We ran AM05 on InNiGaF₆ (space group P312, #149) and found that its calculated band gap is 1.1 eV.

We ran r²SCAN+rVV10 on MgMnSn2O6 (space group R3) and found that its largest spin moment on one atom is 4.336 μB.

We ran LDA on Rb₂LiMnH₆ (space group P3̄m1, #164) and found that its net moment is 0.2 μB/atom.

When C₆H₂F₄O₂ (space group P2₁/c, #14) ((010) in-plane biaxial strain of +1%) is calculated with rVV10, the energy relative to the unstrained cell is 0.254 meV/atom and the mean in-plane stress, positive in tension is 0.385 GPa.

When Y2C3N6 (space group C2/m) (+2.4% biaxial strain in the (001) plane) is calculated with HSE06, the calculated smallest direct gap is 3.844 eV.

When Sr₂SiPtO₆ (space group I4/m, #87) (lattice fixed to that of Sr₂TiPtO₆) is calculated with N12-SX, the calculated smallest direct gap is 1.706 eV.

We ran HSE06 on LaPdSi2 (space group Cmcm) (+1.5% biaxial strain in the (001) plane) and found that its energy relative to the unstrained cell is 4.439 meV/atom and its mean in-plane stress, positive in tension is 2.415 GPa.

When Co2Cu5Ni5 (space group C2/m) (-0.75% biaxial strain in the (001) plane) is calculated with PBEsol, the spin polarisation near the Fermi level is -52.81 %, the largest spin moment on one atom is 1.725 μB, the energy relative to the unstrained cell is 0.883 meV/atom and the mean in-plane stress, positive in tension is -1.791 GPa.

We ran r2SCAN on Mg2Cd3ZnS6 (space group P2/m) (-3% uniaxial strain along [001], other dimensions held) (remark: doubtful: the cell's symmetry or starting geometry may have kept it from a lower structure) and found that its calculated band gap is 0.7 eV.

When Te₂O₂SeS (space group Pm, #6) is calculated with HSE06+D3, the longest distance from S to its first shell of neighbours is 2.487 Å.

We ran r2SCAN on AgInTe2 (space group P3m1) (remark: without LO-TO splitting) and found that its top optical phonon is 185 cm-1. Experimentally, AgInTe2 (I-42d) has a highest zone-centre phonon of 168 cm⁻¹ (far-infrared reflectivity).

We ran MACE-MPA-0 (machine-learned potential) on Sr₃Ga₂O₆ (space group R3̄c, #167) and found that its energy of formation is -2.5 eV/atom.

When Cu₃CS₄ (space group I4̄2m, #121) (+1% strain applied along the [001] axis) is calculated with PBEsol, the energy relative to the unstrained cell is 0.377 meV/atom and the uniaxial stress, positive in tension is 0.743 GPa.

When CoPtIr₂Ge₂Si₆ (space group Pm, #6) ((001) in-plane biaxial strain of -2%) is calculated with MS-PBEl, the calculated band gap is 0.0 eV.

We ran r²SCAN-L on Hf₆CN₂ (space group P3̄1m, #162) ((101̄0) in-plane biaxial strain of -0.5%) and found that its density of states within about 0.2 eV of the Fermi level is 0.806 states/eV per atom.

When ZrNbGa (space group I4/mmm, #139) is calculated with r2SCAN, the volume is 19 Å³/atom.